Computed values

LDA gives rhombohedral LaGaO3 (+0.75% axial strain in the [0001] direction) (remark: doubtful) a hole conductivity effective mass (directional harmonic mean) of 1.588 m₀.
PBEsol predicts that Ga2PSb (space group #160) has an a of 4.087 angstrom, a cell length c of 40.16 angstrom, a crystal density of 5.012 g cm⁻³ and a nearest-neighbor distance averaged over all atoms of 2.448 angstrom.
As measured, BaZrO3 (Pm-3m) has a band gap of 4.74 eV (cubic perovskite, UV-visible transmittance). WC predicts that cubic BaZrO3 (relaxed from R3m) has a calculated VBM–CBM gap of 3.00 eV.
In experiments on unstrained GeTe (rhombohedral, R3m), the highest zone-centre phonon is 122 cm⁻¹ (A1 mode, Raman). PET-OMAD-S (machine-learned potential) gives α-GeTe (space group R3m) (-1.6% biaxial strain in the (10-10) plane) (remark: without LO-TO splitting) a highest Γ-point phonon frequency of 109 1/cm.
r²SCAN predicts that Sr3FeN3 (space group #176) (remark: not the ground state) has a calculated VBM–CBM gap of 0.00 eV.
PBE predicts that TmNiIn3Al (space group #107) has an a of 4.458 angstrom and a cell length c of 25.57 angstrom.
PET-MAD-S 1.6 (machine-learned potential) gives B2Al3P4As (space group #160) an average volume per atom of 17.4 Å³/atom.
PBEsol predicts that orthorhombic SrZrO3 (space group #62) has a lowest Γ-point phonon frequency excluding acoustic modes (imaginary reported as negative) of 94.06 1/cm, an average high-frequency dielectric constant of 4.671 and a long-wavelength refractive index n_∞ averaged over polarisation directions of 2.161.
HSE06 gives In4GaAlP6 (space group #8) (-3% axial strain in the [100] direction) a calculated VBM–CBM gap of 1.92 eV.
LDA (VWN) gives WReS2Se2 (space group #187) a DOS within ~0.2 eV of E_F of 0.427 states/eV per atom.
PBE gives Sn2GeSiS8 (space group Pmmm) a calculated VBM–CBM gap of 0.00 eV.
PET-MAD-S 1.6 (machine-learned potential) gives TaGeC2 (space group #186) a Hill shear modulus of 96.15 GPa, an isotropic Young's modulus in the Voigt–Reuss–Hill (VRH) scheme of 243.4 GPa, an elastic modulus C11 of 330.1 GPa, an elastic modulus C12 of 84.83 GPa, an elastic modulus C13 of 90.42 GPa and an elastic modulus C33 of 368.5 GPa.
PBE gives Sr2HfRuO6 (space group #123) a formation energy of -2.58 eV per atom.
r²SCAN predicts that Hf4ZrN5 (space group #87) has an average volume per atom of 11.6 Å³/atom.
PET-OMAD-S (machine-learned potential) predicts that TaSiC2 (space group #156) has an average volume per atom of 12.2 Å³/atom.
rVV10 gives B2NSb (space group #38) a formation energy of 0.57 eV per atom.
WC gives LiPdGa2 (space group #225) a lowest Γ-point phonon frequency excluding acoustic modes (imaginary reported as negative) of 133.1 1/cm.
PBE predicts that Pt2LiAg3H4 (space group #5) (remark: doubtful: it includes the strain energy of another functional's geometry) has a formation energy of -0.02 eV per atom.
PBEsol gives ScIn3O6 (space group #146) (remark: doubtful) a hole conductivity effective mass (directional harmonic mean) of 1.938 m₀.
PBE+U gives Lu2Gd2C7 (space group P21/c) an average volume per atom of 14.3 Å³/atom.
rev-vdW-DF2 predicts that GeSb2S2Te2 (space group #160) (cell parameters taken from SnSb2S2Te2) has a nearest-neighbor distance averaged over all atoms of 2.840 angstrom and an average distance from the Ge site to its 6 nearest neighbors of 2.920 angstrom.
In the lab, GaAs (F-43m) shows a volume of 22.59 Å³/atom (diffraction). PBE+D3 predicts that zinc-blende GaAs has an average volume per atom of 23.7 Å³/atom.
r²SCAN gives Sn2S3Se (space group #46) (biaxially strained by +1% in the (001) plane, cell otherwise fixed) a calculated VBM–CBM gap of 1.06 eV.
PBEsol gives Ac3Ge (space group P63/mmc) (remark: doubtful) a DOS within ~0.2 eV of E_F of 1.081 states/eV per atom.